Within r2SCAN meta-GGA, GaGe₅HfMn₆ [P-6m2] is found to have a bulk modulus B_0 of 144 GPa.

CoGa₃Sc₃ [C2/m] was studied in r2SCAN meta-GGA, where its bulk modulus B_0 equals 88 GPa.

Within r2SCAN meta-GGA, KS₃ScZn [Cmcm] is found to have a bulk modulus B_0 of 35 GPa.

B₃InO₆ [C2] was studied in r2SCAN meta-GGA, where its bulk modulus B_0 equals 93 GPa.

Na3Sn4S8 [C2/m] was studied in r2SCAN+rVV10, where its bulk modulus B_0 equals 35 GPa.

FeGaMn₄ [C2/m] was studied in r2SCAN meta-GGA, where its bulk modulus B_0 equals 99 GPa.

Within r2SCAN meta-GGA, HPd₁₀Sr₂ [Cmm2] is found to have a bulk modulus B_0 of 117 GPa.

AuCl₃Cs₄ [Cmmm] was studied in r2SCAN+rVV10, where its bulk modulus B_0 equals 15 GPa.

Within r2SCAN meta-GGA, Ti4GaC3 [P63/mmc] is found to have a bulk modulus B_0 of 187 GPa.

Measurements on F3Fe (R-3c) find a bulk modulus of 14 GPa (time-of-flight neutron powder diffraction to 8.28 GPa). Within r2SCAN+U, rhombohedral F₃Fe [R-3c] is found to have a bulk modulus B_0 of 25 GPa.

Ca6AuIn2 [P-62m] was studied in r2SCAN meta-GGA, where its bulk modulus B_0 equals 32 GPa.

ZrMn6Ge6 [P6/mmm] was studied in r2SCAN meta-GGA, where its bulk modulus B_0 equals 144 GPa.

O₉TmV₃ [C2/c] was studied in r2SCAN+U, where its bulk modulus B_0 equals 30 GPa.

Within r2SCAN meta-GGA, Ca5Al6O14 [Cmc21] is found to have a bulk modulus B_0 of 112 GPa.

Within r2SCAN+U, CrO₆V₃ [P1] is found to have a bulk modulus B_0 of 223 GPa.

Within r2SCAN+rVV10, ScSiTe3 [P21/m] is found to have a bulk modulus B_0 of 30 GPa.